First-principles data

| compound | symmetry | case | lab value | theory | remark | result |
|---|---|---|---|---|---|---|
| copper diphosphide (CuP2) | P2_1/c | applied [010]–[001] shear of +2.25% | - | GGA-PBE | - | calculated smallest direct gap 0.857 eV |
| LaSm | R-3m | - | - | MACE-MPA-0 (machine-learned potential) | - | lowest optical phonon at the zone centre (negative if imaginary) 45.43 cm⁻¹ |
| MnZrO3 | R-3 | - | - | GGA-PBEsol | - | volume 12 Å³/atom |
| ReSSe | P-6m2 | - | - | PW91 | - | density of states within about 0.2 eV of the Fermi level 0.844 states/eV per atom |
| CrNbC | P3m1 | - | - | SevenNet-l3i5 (machine-learned potential) | without LO-TO splitting | highest zone-center phonon 561 cm-1 |
| Al2Zn3Pd3 | Pmm2 | - | - | GGA-PBE | - | density of states at the Fermi level 0.295 states/eV per atom |
| AuAsSn2O6 | Pmm2 | - | - | GGA-PBE | - | volume 14 Å³/atom |
| NiCoFeSi6 | Imm2 | - | - | SevenNet-l3i5 (machine-learned potential) | - | shear modulus (Hill average) 30.70 GPa; Young's modulus (Hill average) 87.15 GPa; Poisson's ratio (Hill average) 0.419; longitudinal speed of sound in a polycrystal 6.710 km/s; transverse speed of sound in a polycrystal 2.499 km/s; elastic Debye temperature 360.7 K |
| SnSi3 | R3m | in the GeSi3 lattice | - | GGA-PBEsol | - | mean distance to the nearest neighbour 2.320 Å; mean distance from the Sn site to its 4 nearest neighbours 2.450 Å |
| AlCoRuTa | P4mm | (001) biaxial strain, ε = +0.75% | - | GGA-PBEsol | - | volume 14 Å³/atom |
| BiLiCl4 | - | nanosheet | - | GGA-PBE | - | ionization potential 7.6 eV |
| TiZrHf2O8 | C222 | (001) biaxial strain, ε = +1.2% | - | GGA-PBEsol | - | energy relative to the unstrained cell 2.094 meV/atom; mean in-plane stress, positive in tension 2.178 GPa |
| cubic Laves phase W2Zr | - | (001) biaxial strain, ε = -2.4% | - | MACE-MPA-0 (machine-learned potential) | - | energy relative to the unstrained cell 21.64 meV/atom; mean in-plane stress, positive in tension -7.768 GPa |
| GeF2 | Fm-3m | - | - | GW (G₀W₀@PBE) | - | calculated band gap 5.4 eV |
| WTaS4 | - | nanosheet | - | r²SCAN | - | density of states within about 0.2 eV of the Fermi level 0.369 states/eV per atom |
| NiFeSe2 | P-4m2 | - | - | LDA | not the ground state | magnetic moment 0.2 μB/atom |
| alpha-bismuth ferrite | - | (0001) biaxial strain, ε = +2.25% | unstrained BiFeO3 (R3c): volume 12.36 Å³/atom (296 K, diffraction) | GGA-PBEsol | - | volume 12 Å³/atom |
| CdMnTe2 | P-3m1 | - | - | RPBE | - | volume 28 Å³/atom |
| Ti3La2K2O10 | I4/mmm | +1.6% biaxial (110) strain at constant perpendicular cell length | - | GGA-PBE | - | mean distance to the nearest neighbour 2.090 Å; shortest distance from Ti to its first shell of neighbours 1.764 Å; longest distance from Ti to its first shell of neighbours 1.970 Å |
| pyrochlore Mn2Y2O7 | - | alternating spin-up and spin-down (001) planes | - | LDA+U | doubtful: it includes the strain energy of another functional's geometry | energy relative to the ferromagnetic start 13.82 meV per Mn atom |
| CoAg2MgF7 | Ima2 | - | - | r²SCAN | - | magnetic moment 0.0 μB/atom |
| Nb2TaHfN4 | P3m1 | - | - | PET-MAD-S 1.6 (machine-learned potential) | - | volume 11 Å³/atom |
| FeSi-type OsSi | P213 | - | volume 13.22 Å³/atom (diffraction) | PW91 | - | volume 14 Å³/atom |
| Mn3ZnN | Pm-3m | - | - | MACE-MPA-0 (machine-learned potential) | not the ground state | formation energy -0.3 eV/atom |